Formula & Space group & System & Functional & Result & experiment \\
\hline
Pb$_{3}$Zn$_{2}$Te$_{5}$ & No. 119 & - & r2SCAN+rVV10 & enthalpy of formation -0.26 eV per atom & - \\
Ta2V4C3 & P3m1 & - & r2SCAN meta-GGA & DOS within ~0.2 eV of E$_{F}$ 0.352 states/eV per atom & - \\
Co$_{3}$In$_{2}$Ge & No. 65 & - & rev-vdW-DF2 & DOS within ~0.2 eV of E$_{F}$ 0.703 states/eV per atom & - \\
D022-Mn3Ga & I4/mmm & +1% uniaxial strain along [001] & DFT (PBEsol) & DOS within ~0.2 eV of E$_{F}$ 0.858 states/eV per atom; mean Fermi speed 2.814 10⁵ m/s; spin polarization near the Fermi level -49.02 %; maximum spin magnetic moment on a single atom 2.556 Bohr magnetons; strain energy 0.327 meV/atom; uniaxial normal stress (compression negative) 1.122 GPa & unstrained Mn3Ga (I4/mmm): ordered moment 2 μB (powder, for Mn, neutron diffraction) \\
CsNa$_{2}$Sb & No. 160 & - & DFT (PBEsol) & polycrystalline shear modulus in the Voigt-Reuss-Hill approximation 6.23 GPa; Young's modulus E in the Hill approximation 15.85 GPa; elastic stiffness coefficient c$_{11}$ 34.32 GPa; elastic stiffness coefficient c$_{12}$ 8.67 GPa; elastic stiffness coefficient c$_{13}$ 1.81 GPa & - \\
LuSeF & Cmcm & - & HSE06 hybrid DFT & computed energy band gap 3.53 eV & - \\
Zr$_{2}$N & No. 141 & - & HSE12s & DOS within ~0.2 eV of E$_{F}$ 0.319 states/eV per atom & - \\
Sc$_{4}$Cu$_{3}$ & No. 166 & in the unit cell of Sc$_{4}$Ir$_{3}$ & r2SCAN+SOC & DOS within ~0.2 eV of E$_{F}$ 0.810 states/eV per atom & - \\
Ta$_{2}$TiCo$_{9}$ & No. 164 & under biaxial strain of +1.5% in the (0001) plane & r2SCAN meta-GGA & average volume per atom 11.7 Å^3/atom & - \\
YMn2GeSi & I4mm & - & AM05 & average volume per atom 15.6 Å^3/atom & - \\
Al4GaN3O3 & Pmm2 & - & r2SCAN50 & mixing enthalpy with respect to Pmm2 Al$_{5}$N$_{3}$O$_{3}$ and Pmm2 Ga$_{5}$N$_{3}$O$_{3}$ -41.69 meV/atom & - \\
calcium indate & No. 63 & - & HSE06+BSE & BSE refractive index at 589 nm 2.167 & - \\